First-principles data

According to r²SCAN, a Br atom occupying an O lattice site (Br_O) in alpha-PbO2-type SnO₂ (Pbcn) (1 out of 16) has an a-axis length of 4.851 Å, a unit cell dimension b of 5.931 Å, a c-axis length of 5.370 Å, an average distance from the dopant site to its 3 nearest neighbors of 2.517 Å and a per-atom volume change ΔV/V0 of 8.434 %.

At the GGA-PBEsol level, an Au atom occupying a Zn lattice site (Au_Zn) (site 2 of 2) in Zn₂SnMgO₄ (Cm) (1 out of 8) shows an a-axis length of 12.35 Å, a unit cell dimension b of 3.277 Å, a c-axis length of 5.622 Å, an average distance from the dopant site to its 4 nearest neighbors of 2.350 Å and a per-atom volume change ΔV/V0 of 5.932 %.

According to r²SCAN, AlSc₆N₇ (C2/m) has an a-axis length of 9.920 Å, a unit cell dimension b of 4.464 Å and a c-axis length of 7.016 Å.

According to HSE06, a Te atom occupying a Cl lattice site (Te_Cl) (4-fold site) in MgKCl₃ (P4/mbm) (1 out of 24) has an a-axis length of 7.018 Å, a c-axis length of 5.099 Å, an average distance from the dopant site to its 2 nearest neighbors of 2.782 Å and a per-atom volume change ΔV/V0 of 2.650 %.

At the r²SCAN level, a S atom occupying a N lattice site (S_N) (site 2 of 4) in In₃N₂P (P1) (1 out of 16) shows an a-axis length of 3.777 Å, a unit cell dimension b of 6.203 Å, a c-axis length of 9.957 Å, an average distance from the dopant site to its 4 nearest neighbors of 2.565 Å and a per-atom volume change ΔV/V0 of 2.530 %.

According to r²SCAN, Ta3W3Mo2 (Immm) has an a-axis length of 3.204 Å, a unit cell dimension b of 4.551 Å, a c-axis length of 18.10 Å, a density of 16.19 g/cm³, a mean nearest-neighbor separation of 2.735 Å and a shortest interatomic contact of 2.691 Å.

At the GGA-PBEsol level, a Sb atom occupying a Te lattice site (Sb_Te) in Zn₃MnTe₄ (P4̄2m) (1 out of 16) shows an a-axis length of 6.073 Å, a c-axis length of 6.116 Å, an average distance from the dopant site to its 4 nearest neighbors of 2.598 Å and a per-atom volume change ΔV/V0 of -0.398 %.

According to GGA-PBEsol, Ni₃Mn₂Si (P6₃/mmc) has an a-axis length of 4.695 Å and a c-axis length of 7.266 Å.

At the GGA-PBEsol level, FeRuTaSc (F4̄3m) shows an a-axis length of 6.190 Å, a density of 10.72 g/cm³, a mean nearest-neighbor separation of 2.680 Å and a shortest interatomic contact of 2.680 Å.

At the r²SCAN level, Ga substituting for B in MnB2SnO6 (R-3) (1 in 8) shows an a-axis length of 4.823 Å, a c-axis length of 15.24 Å, an average distance from the dopant site to its 3 nearest neighbors of 1.797 Å and a per-atom volume change ΔV/V0 of 1.495 %.

According to HSE06, ScLuLa₂O₆ (P6̄m2) has an a-axis length of 3.781 Å and a c-axis length of 12.58 Å.

According to r²SCAN, a Ca atom occupying a Pt lattice site (Ca_Pt) (site 1 of 3) in PtS (P4₂/m) (1 out of 16) has an a-axis length of 6.496 Å, a c-axis length of 6.643 Å, an average distance from the dopant site to its 4 nearest neighbors of 2.632 Å and a per-atom volume change ΔV/V0 of 1.706 %.

At the r2SCAN+D3(BJ) level, Ga8Te3SeS4 (P1) shows an a-axis length of 3.805 Å, a unit cell dimension b of 6.519 Å and a c-axis length of 16.59 Å.

According to GGA-PBEsol, Cd substituting for Gd in M-type GdTaO4 (C2/c) (1 in 4) has an a-axis length of 7.004 Å, a unit cell dimension b of 10.99 Å, a c-axis length of 5.050 Å, an average distance from the dopant site to its 8 nearest neighbors of 2.411 Å and a per-atom volume change ΔV/V0 of -0.373 %.

According to r²SCAN, Ir substituting for In in delafossite AgInO2 (R-3m) (1 in 7) has an a-axis length of 3.266 Å, a c-axis length of 18.88 Å, an average distance from the dopant site to its 6 nearest neighbors of 2.065 Å and a per-atom volume change ΔV/V0 of -1.480 %.

According to r²SCAN, an In atom occupying a Nb lattice site (In_Nb) in cubic double perovskite NbAlSr₂O₆ (1 out of 4) has an a-axis length of 7.839 Å, an average distance from the dopant site to its 6 nearest neighbors of 2.101 Å and a per-atom volume change ΔV/V0 of 1.984 %.

According to r²SCAN, Fe substituting for Mn in LiCu3MnSe4 (P-43m) (1 in 4) has an a-axis length of 5.668 Å, an average distance from the dopant site to its 4 nearest neighbors of 2.382 Å and a per-atom volume change ΔV/V0 of -0.355 %.

At the r²SCAN level, Li substituting for Hg (next to 2 Se and 2 Te) in Cd2Hg4Se3Te3 (Cm) (1 in 12) shows an a-axis length of 7.738 Å, a unit cell dimension b of 13.45 Å, a c-axis length of 7.762 Å, an average distance from the dopant site to its 4 nearest neighbors of 2.637 Å and a per-atom volume change ΔV/V0 of -1.580 %.

At the r²SCAN level, a Cd atom occupying a Zn lattice site (Cd_Zn) (site 4 of 7) in Zn₇S₄Se₃ (Cm) (1 out of 14) shows an a-axis length of 17.06 Å, a unit cell dimension b of 3.916 Å, a c-axis length of 9.587 Å, an average distance from the dopant site to its 4 nearest neighbors of 2.569 Å and a per-atom volume change ΔV/V0 of 1.765 %.

At the r²SCAN level, perovskite AlTi₃C shows an a-axis length of 4.167 Å. In experiments on it, a = 4.156 Å (perovskite).

According to r²SCAN, a S atom occupying a N lattice site (S_N) in MoN (P3m1) (1 out of 18) has an a-axis length of 2.888 Å, a c-axis length of 2.861 Å, an average distance from the dopant site to its 6 nearest neighbors of 2.323 Å and a per-atom volume change ΔV/V0 of 2.574 %.

At the r²SCAN level, ZnPd₃Sr₂Si₄ (C222) shows an a-axis length of 6.032 Å, a unit cell dimension b of 6.039 Å and a c-axis length of 10.18 Å.

At the r²SCAN level, Zn₃Ni₂Sr (P6/mmm) shows an a-axis length of 5.432 Å, a c-axis length of 3.848 Å, a density of 6.775 g/cm³, a mean nearest-neighbor separation of 2.591 Å and a mean separation ⟨d⟩ between zinc and its 8 closest neighbors of 2.599 Å.

According to r²SCAN, wurtz-stannite FeCu₂SiS₄ has an a-axis length of 7.388 Å, a unit cell dimension b of 6.341 Å and a c-axis length of 6.107 Å. As measured, it has a = 7.416, b = 6.412, c = 6.14 Å (single crystal, 295 K, single-crystal X-ray diffraction, on the paper's own axes).